Calculated properties

crystal; space group; method; remark; highest phonon wavenumber at q = 0 (without LO–TO splitting) [cm⁻¹]; experimental value
tricobalt tetraoxide; Fd-3m, cubic; BLYP; without LO-TO splitting; 605; highest zone-centre phonon 691 cm⁻¹ (spinel, 312 K, A1g, Raman-active modes only)
KPb2Cl5; P21/c; vdW-DF-cx; "it relaxed far from the starting structure; without LO-TO splitting"; 214; -
B2 caesium chloride; -; rev-vdW-DF2; without LO-TO splitting; 100; CsCl (Pm-3m): highest zone-centre phonon 101 cm⁻¹ (film, far-infrared transmission)
dodecacalcium hepta-aluminate; I-4, tetragonal; PBE+D3; without LO-TO splitting; 909; -
rocksalt rubidium fluoride; Fm-3m, cubic; HSEsol; without LO-TO splitting; 152; highest zone-centre phonon 156 cm⁻¹ (far-infrared reflection)
Ba3V2O8; R-3m; vdW-DF-cx; without LO-TO splitting; 854; -
hexagonal cupric sulfide; -; HSE06+D3; without LO-TO splitting; 531; CuS (hexagonal, P63/mmc): highest zone-centre phonon 474 cm⁻¹ (film, Raman spectroscopy)
hcp Zn; P63/mmc; PET-OMat, harmonic, on a structure that the potential relaxed and DFT didn't; without LO-TO splitting; 170; highest zone-centre phonon 152 cm⁻¹ (hcp, 80 K, Γ3+ mode)
spinel zinc thiochromite; Fd-3m, cubic; vdW-DF2; without LO-TO splitting; 353; -
Nb2CAs MAX phase; -; PBEsol, harmonic, on the crystal relaxed again in that; without LO-TO splitting; 627; -
M-type hexaferrite barium ferrite; -; PBEsol; without LO-TO splitting; 681; BaFe12O19 (M-type hexaferrite (magnetoplumbite), P63/mmc): highest zone-centre phonon 720 cm⁻¹ (film, Raman scattering)
1T-zirconium(IV) selenide; P-3m1, trigonal; LAK; without LO-TO splitting; 245; -
rocksalt rubidium iodide; -; AM05; without LO-TO splitting; 63; RbI (Fm-3m): highest zone-centre phonon 76 cm⁻¹ (film, far-infrared transmission)
3R-LaCuO2; -; PBE; without LO-TO splitting; 621; highest zone-centre phonon 652 cm⁻¹ (3-layer polytype, powder, Raman)
neodymium orthovanadate; I41/amd, tetragonal; r2SCANh; without LO-TO splitting; 918; highest zone-centre phonon 871 cm⁻¹ (zircon, single crystal, 298 K, A1g, highest Raman-active mode)
corundum-type Mg4Ta2O9; -; BLYP; without LO-TO splitting; 776; highest zone-centre phonon 823 cm⁻¹ (powder, 84 K, Raman scattering)
ceria (CeO2); Fm-3m; PBE0; without LO-TO splitting; 451; highest zone-centre phonon 465 cm⁻¹ (fluorite)
Ti2InC MAX phase; -; LAK; without LO-TO splitting; 632; -
SrBi2Nb2O9; Cmc21; PET-OMAD, harmonic, on a structure that the potential relaxed and DFT didn't; without LO-TO splitting; 855; -
cubic spinel cadmium dichromium tetraoxide; -; PBE+U; without LO-TO splitting; 646; highest zone-centre phonon 647 cm⁻¹ (cubic spinel, single crystal, 290 K, Raman scattering)
cubic BAs; F-43m; vdW-DF3-opt2; without LO-TO splitting; 681; highest zone-centre phonon 698 cm⁻¹ (zinc blende, single crystal, 294 K, Raman spectroscopy)
rocksalt silver monofluoride; -; AM05; without LO-TO splitting; 174; zone-centre TO phonon 176 cm⁻¹ (low temperature)
FeSb2O4; P42/mbc; r2SCAN+D4; without LO-TO splitting; 713; highest zone-centre phonon 709 cm⁻¹ (polarised Raman)
scheelite-type barium tungsten oxide; -; r2SCAN+D3; without LO-TO splitting; 940; highest zone-centre phonon 926 cm⁻¹ (scheelite, single crystal, 300 K, Raman scattering)